bcc elemental tantalum
functional: SCAN
V/N: 18 Å3/atom
experimental value: volume 18.06 Å³/atom (diffraction)

B20 RuGe (space group #198)
functional: BEEF-vdW
V/N: 15 Å3/atom

CsCl-type GdRh
functional: PET-OMATPES (a learned potential that was trained on r2SCAN), at its own relaxed structure and not DFT's
V/N: 20 Å3/atom
experimental value: volume 20.27 Å³/atom (diffraction)

aluminium bromide (space group #14)
functional: B3LYP
remark: it relaxed far from the starting structure
V/N: 119 Å3/atom
experimental value: volume 34.16 Å³/atom (293 K, diffraction)